Calculated properties

rigid-ion Morse (force field) predicts that LiErO2 (I41/amd) (remark: doubtful: it relaxed to a cell whose proportions differ from the given one's by over 8%) has an atomic volume of 12 Å³/atom. When it is measured, the volume is 12.53 Å³/atom (diffraction).
SevenNet-0 (machine-learned potential) predicts that MgZnSSe (P3m1) has a stiffness matrix element C44 of 18.72 GPa, a VRH Poisson's ratio of 0.326, a longitudinal wave speed cL in a polycrystal of 4.795 km/s, a polycrystalline shear wave velocity of 2.436 km/s and an elastic-constant Debye temperature TD of 284.4 K.
r2SCAN predicts that chalcopyrite AgInSe2 (I-42d) has an atomic volume of 28 Å³/atom. In experiments on it, the volume is 27.00 Å³/atom (diffraction).
PBE predicts that a Bi-for-Te substitution in HgZnSeTe (Pmm2) (1 in 8) has a substitution energy of 1.4 eV.
PBE gives a substitutional Sn atom in hcp indium (1 in 36) a density of states within about 0.4 eV of the Fermi energy of 0.473 states/eV per atom.
PW91 predicts that a neutral Mn-on-Hg antisite in CsCl-type MnHg (Pm-3m) (32-atom cell) has a density of states within about 0.4 eV of the Fermi energy of 0.634 states/eV per atom, a spin polarisation near the Fermi level of -8.31 %, a net spin magnetic moment per cell of 3.775 μ_B and a maximum local spin moment of 4.046 μ_B.
r2SCAN predicts that a neutral Al vacancy (next to 3 As and 1 Sb) in Ga3Al2As2Sb3 (Cm) (30-atom cell) has an average displacement of first-nearest-neighbor atoms away from the defect site of -0.162 Å and a maximum host-atom displacement of 0.573 Å.
LDA predicts that a nanosheet of MoAsI (R3m) (3 layers) has a density of states within about 0.2 eV of the Fermi energy of 0.445 states/eV per atom.
B3LYP gives sodium selenide (I4/mmm) a calculated VBM–CBM gap of 3.4 eV.
PET-OMat-S (machine-learned potential) predicts that ordered InP0.6As0.4 (R3m) has a stiffness matrix element C44 of 25.60 GPa, a VRH Poisson's ratio of 0.270, a hardness (Vickers, empirical estimate) of 4.364 GPa, a longitudinal wave speed cL in a polycrystal of 4.330 km/s, a polycrystalline shear wave velocity of 2.430 km/s and an elastic-constant Debye temperature TD of 266.0 K.
r2SCAN gives the (010) surface of Na2Au2PbGe (Cm) (9.3 Å film) an E_vac − EF of 3.7 eV.
r2SCAN predicts that Hg2In3GaSe8 (C2) has a calculated VBM–CBM gap of 1.1 eV.
HSE06@PBE gives the (001) surface of moganite (SiO2) (C2/c) (10.3 Å film) an ionization potential (IP) of 8.1 eV. As measured, SiO2 (amorphous) has an ionisation energy of 9.4 eV.
PET-OMAD-S (machine-learned potential) predicts that Zn2BVAs4 (I-4) has a formation energy from the elements of 0.1 eV per atom.
MACE-MPA-0 (machine-learned potential) gives scandium tantalate (C2/c) a formation energy from the elements of -3.3 eV per atom.
SevenNet-0 (machine-learned potential) gives the IrPtO4(100) surface (P-421m) (6.9 Å film) a surface formation energy of 0.9 J m-2.
HSEsol gives the ordered K0.5Na0.5I(11-20) surface (R-3m) (7.1 Å film) a calculated VBM–CBM gap of 4.2 eV.
PBEsol predicts that the AuCdSn2(10-10) surface (P-3m1) (11.7 Å film) has a density of states within about 0.2 eV of the Fermi energy of 0.386 states/eV per atom.
SevenNet-l3i5 (machine-learned potential) gives the La4Y2O9(001) surface (C2/m) (8.8 Å film) a surface formation energy of 0.5 J m-2.
PET-OMAD-S (machine-learned potential) predicts that a neutral Te vacancy (6-fold site) in In3Te4 (R-3m) (28-atom cell, Te-rich) (remark: doubtful: it includes the strain energy of another functional's geometry) has a ΔEf of 1.4 eV.
rVV10 predicts that a slab cut parallel to the (010) plane of TiVS2 (about 12 Å thick (on the ordered crystal's own axes), with Cr for the outermost Ti) (remark: doubtful) has a calculated VBM–CBM gap of 0.0 eV.
PBE predicts that a (110) film of TiO2 (about 8 Å thick) has an ionization potential (IP) of 6.9 eV.
PBE gives neutral antisite Ti on the Al sublattice (site 3 of 3) in TiTaAl6 (Cmmm) (under +1.5% of biaxial strain in the (001) plane ({110} on the underlying tetragonal axes), 32-atom cell, from the pure elements) (remark: doubtful: it includes the strain energy of another functional's geometry) a ΔEf of 0.5 eV.
PBEsol gives MgZnO2 (P3m1) an atomic volume of 12 Å³/atom.
r2SCAN gives pyrophanite (manganese titanate) (R-3) a maximum local spin moment of 4.436 μ_B. Measurements on MnTiO3 (R-3) find an ordered moment of 4.6 μB (for Mn, neutron diffraction).
PBEsol gives a neutral Pa vacancy in protactinium tetrabromide (I41/amd) (30-atom cell) a net spin magnetic moment per cell of 1 μ_B and a maximum local spin moment of 0.537 μ_B.
HSE06@PBE gives the NaCl-type lithium iodide(110) surface (8.4 Å film) a calculated direct gap Eg,dir of 4.610 eV. Experimentally, bulk LiI (NaCl structure, Fm-3m) has a band gap of 6.1 eV.
PET-OMat-S (machine-learned potential) gives the (100) surface of YIr2Si2 (I4/mmm) (12.0 Å film) a surface formation energy of 2.0 J m-2.
HSE06@PBE predicts that the ordered In0.5Al0.5N(010) surface (Pmc21) (17.3 Å film) has a calculated direct gap Eg,dir of 2.278 eV. In experiments on In0.5Al0.5N (alloy, wurtzite, P63mc), the optical gap is 2.56 eV (film, sputtered on sapphire, degenerate n-type 10^20-10^21 cm-3, Burstein-Moss shifted).
LDA predicts that a sheet of MoSSe (P63mc) (3 layers) (remark: doubtful) has an ionization potential (IP) of 3.8 eV.
HSE06@PBE predicts that ordered Ga0.5Al0.5As (Pmn21) has a calculated VBM–CBM gap of 2.0 eV.
PBEsol gives the In2Sn(010) surface (C2/m) (8.4 Å film) (remark: doubtful: the k-mesh, or the interpolation on it, may be too coarse) a density of states within about 0.2 eV of the Fermi energy of 0.612 states/eV per atom.